In the lab, TiPd3 (P63/mmc) shows a formation enthalpy of -260 kJ/mol. When TiPd₃ [#139] is calculated with HSE06 hybrid DFT, the E_f is -0.7 eV/atom. We ran MACE-MPA-0 (machine-learned potential) on Mo₂Co₃Ag [#187] and found that its lowest optical phonon frequency at Γ (imaginary shown as negative) is 48.79 1/cm. We ran PET-OMat-S (machine-learned potential) on HgZn2S2Te [P3m1] and found that its single-crystal elastic constant C44 is 18.80 GPa, its νH is 0.316, its polycrystalline longitudinal elastic wave velocity vl is 3.727 km/s, its polycrystalline transverse sound velocity is 1.935 km/s and its Debye temperature (elastic) is 219.0 K. We ran MS-B86bl on ordered In₀.₅Ga₀.₅P₀.₅As₀.₅ [#160] (-3% biaxial strain parallel to (0001)) and found that its calculated minimum direct energy gap is 0.178 eV. When Cu₂ZnGeTe₄ [#121] (uniaxially strained by -3% along [110]) is calculated with MACE-MPA-0 (machine-learned potential), the V/N is 28 Å³/atom. When Au₂InSn [#119] (lattice parameters set to Au₂PdSn values) is calculated with r2SCAN meta-GGA, the calculated band gap Eg is 0.0 eV. When HfZrV10 [C2/m] is calculated with r2SCAN+SOC, the V/N is 15 Å³/atom. When RbYSeTe [#160] is calculated with TASK, the hole conductivity effective mass (directional harmonic mean) is 0.505 m_e. When BaAg₂Al [#166] is calculated with DFT-LDA, the calculated band gap Eg is 0.0 eV. When Al₄NAs₂P [#156] is calculated with DFT (PBEsol), the single-crystal elastic constant C44 is 33.51 GPa, the νH is 0.337, the Vickers hardness predicted by an empirical model is 4.857 GPa, the polycrystalline longitudinal elastic wave velocity vl is 6.259 km/s, the polycrystalline transverse sound velocity is 3.106 km/s and the Debye temperature (elastic) is 389.9 K. When ZrFe₄Au [#216] is calculated with r2SCAN meta-GGA, the V/N is 14 Å³/atom. We ran rev-vdW-DF2 on ordered Mg₀.₂Zn₀.₈S [#160] and found that its hole conductivity effective mass (directional harmonic mean) is 0.442 m_e.